DFT results

Formula & Space group & Case & Theory & Remark & Result & observed \\
\hline
Cu2ZnSnSe4 & I-42m & -2.4% uniaxial strain along [110] & vdW-DF-C09 & - & cell volume per atom 23.5 Å³ per atom & unstrained Cu2ZnSnSe4 (I-42m): volume 22.93 Å³/atom (diffraction) \\
cubic ordered Mg$_{0.5}$Zn$_{0.5}$La & Fm$\bar{3}$m & - & GGA-PBEsol & - & near-Fermi-level density of states (DOS, window half-width ≈ 0.2 eV) 0.953 states/eV per atom; mean Fermi velocity ⟨v$_{F}$⟩ 3.767 10⁵ m/s; isotropic shear modulus μ (Hill approximation) 23.23 GPa; VRH Young's modulus 59.09 GPa; stiffness matrix element C11 57.28 GPa; stiffness matrix element C12 36.13 GPa & - \\
cubic Ba$_{2}$CrO$_{6}$Sb & Fm$\bar{3}$m & +1.5% biaxial strain in the (111) plane & HSE & without LO-TO splitting & highest Γ-point phonon frequency 738 cm^-1 & - \\
cubic ordered Mg$_{1.75}$Zn$_{0.25}$Ge & P$\bar{4}$3m & - & GGA-PBEsol & - & isotropic shear modulus μ (Hill approximation) 38.30 GPa; VRH Young's modulus 92.90 GPa; largest normal-mode wavenumber at the simulation cell's Brillouin-zone center 320.1 cm^-1; Hill-averaged Poisson ratio 0.213; v$_{L}$ (polycrystal) 5.492 km/s; isotropic aggregate V$_{S}$ 3.317 km/s & - \\
InAl3P3Bi & P3m1 & at 4.5 GPa & r2SCAN+D3(BJ) & - & calculated band gap E$_{g}$ 0.00 eV & - \\
hexagonal InRbS$_{4}$Y$_{2}$ & P$\bar{6}$m2 & - & GGA-PBEsol & - & stiffness matrix element C13 28.15 GPa; stiffness matrix element C33 89.36 GPa; stiffness matrix element C44 25.59 GPa; Hill-averaged Poisson ratio 0.260; v$_{L}$ (polycrystal) 4.495 km/s; isotropic aggregate V$_{S}$ 2.559 km/s & - \\
tetragonal P$_{4}$SiSnZn$_{2}$ & I$\bar{4}$ & - & r²SCAN & - & hole effective mass (harmonic mean over directions) 0.256 mₑ; largest normal-mode wavenumber at the simulation cell's Brillouin-zone center 458.4 cm^-1 & - \\
RhCu2Al & F-43m & - & MACE-MPA-0 (machine-learned potential) & - & K$_{0}$ 161 GPa & - \\
orthorhombic As$_{3}$BiTi$_{2}$ & Fmm2 & - & DFT-LDA & - & cell volume per atom 17.9 Å³ per atom & - \\
cubic InNdNi$_{4}$ & F$\bar{4}$3m & on the lattice of NdNi4Cd & GGA-PBEsol & - & net spin moment 0.46 μB/atom & - \\
orthorhombic Ag$_{3}$Au$_{3}$NbS$_{8}$Ta & C222 & - & r2SCAN-L & - & cell volume per atom 27.5 Å³ per atom & - \\
LuCoH6 & R-3m & - & DFT-LDA & - & K$_{0}$ 101 GPa & - \\
trigonal PtS$_{3}$TeTi & P3m1 & - & rVV10 & - & K$_{0}$ 42 GPa & - \\
trigonal S$_{3}$Se$_{3}$VZr$_{2}$ & P3m1 & - & DFT-LDA & doubtful: it includes the strain energy of another functional's geometry & enthalpy of formation -1.21 eV atom⁻¹ & - \\
triclinic Cd$_{2}$Hg$_{4}$SSe$_{2}$Te$_{3}$ & P1 & - & r²SCAN & - & enthalpy of formation -0.36 eV atom⁻¹ & - \\
hexagonal CrS & P6$_{3}$/mmc & - & GGA-PBEsol & not the ground state; without LO-TO splitting & highest Γ-point phonon frequency 326 cm^-1 & - \\